| Compound | Space group | Case | Method | Result | lab value |
|---|---|---|---|---|---|
| sulvanite-type Cu3TaSe4 | P-43m | -0.5% uniaxial strain along [111] | PBE | calculated VBM–CBM gap 1.60 eV | unstrained Cu3TaSe4 (P-43m): band gap = 2.43 eV (powder, optical absorption) |
| GeSb2S4 | R3m, no. 160 | - | LAK | me* 0.28 m_0 | - |
| AgYOS | P3m1, no. 156 | - | SevenNet-l3i5 (machine-learned potential) | V/N 22.6 Å3/atom | - |
| InGaS2 | P-6m2 | +1.5% biaxial strain in the (0001) plane | PET-OMat-S+D3(BJ) (machine-learned potential) | V/N 24.3 Å3/atom | - |